Calculated properties

crystal, space group, system, theory, remark, result, experiment
tetragonal FeS, I-4m2, -, r2SCAN+rVV10, -, maximum local magnetic moment 3.08 Bohr magnetons; volume magnetization μ0M 0.00 T; E(lowest non-FM order) − E(FM) -265 meV per magnetic atom, "FeS (hexagonal): ordered moment = 4 μB (for Fe, neutron diffraction)"
tetragonal AgF2, I4/mcm, -, r²SCAN, -, crystal density 5.84 g/cm3; E_hull (compound itself excluded from the hull) 23 meV atom⁻¹; cohesive energy (E_coh) 2.85 eV/atom, "AgF2 (orthorhombic, Pbca): density = 5.942 g/cm³"
monoclinic Ba2NaIO6, P21, -, GGA-PBE, -, volume 17 Å³ per atom, -
orthorhombic Cu3Ge3Si5As9, Pmm2, -, r²SCAN, -, volume 21 Å³ per atom, -
monoclinic FeMgNa2F6, C2/m, -, HSE, -, calculated VBM–CBM gap 3.8 eV, -
ThMn3CoB, P6/mmm, -, r²SCAN, -, maximum local magnetic moment 2.91 Bohr magnetons; volume magnetization μ0M 1.31 T; absolute DOS spin polarization at EF 32 %; E(lowest non-FM order) − E(FM) 51 meV per magnetic atom, -
rhombohedral Ni2MgTeO6, R3, -, r2SCAN+U, -, calculated VBM–CBM gap 2.8 eV, -
tetragonal CrF2, I4/mcm, transition: Néel, r2SCAN+U fit to orders, -, Weiss constant from a fit to ordered spin states -854 K; spin-wave bandwidth (total-energy mapping method) 93 meV; spin-wave velocity (total-energy mapping) 39.7 km/s, -
tetragonal Au2SrGe2, I4/mmm, -, r²SCAN, -, volume 22 Å³ per atom, volume = 21.05 Å³/atom (diffraction)
hexagonal Fe3Nb2Zr14, P6/mmm, -, r²SCAN, the magnetic order is undecided, maximum local magnetic moment 2.42 Bohr magnetons; volume magnetization μ0M 0.00 T; absolute DOS spin polarization at EF 0.0 %; E(lowest non-FM order) − E(FM) -1 meV per magnetic atom, -
rhombohedral Cu2Eu3P2N, R-3m, transition: Curie, "the spins' linear response (PBE+U, then mean field)", -, mean-field TC from linear-response exchange parameters 175 K; Weiss constant θ from linear-response Jij 148 K, -
monoclinic MoFe4MgO8, C2/m, element: Mo, PBEsol+U+V (U and V by linear response), -, largest atomic magnetic moment from PBEsol+U+V 3.68 Bohr magnetons, -
Ni3Fe2GeO8, R3m, -, r²SCAN, -, crystal density 5.74 g/cm3; E_hull (compound itself excluded from the hull) 10 meV atom⁻¹; cohesive energy (E_coh) 5.09 eV/atom, -
half-Heusler SnGaLi, -, -, r²SCAN, -, crystal density 4.98 g/cm3; cohesive energy (E_coh) 2.81 eV/atom; total DOS at the Fermi energy 0.03 per eV per atom, -
ThSiTe, I4/mmm, -, GGA-PBE, -, magnetic moment 0.0 μ_B/atom, -
12R-FeNaCs2F6, -, -, r²SCAN, -, calculated smallest direct gap 2.74 eV, -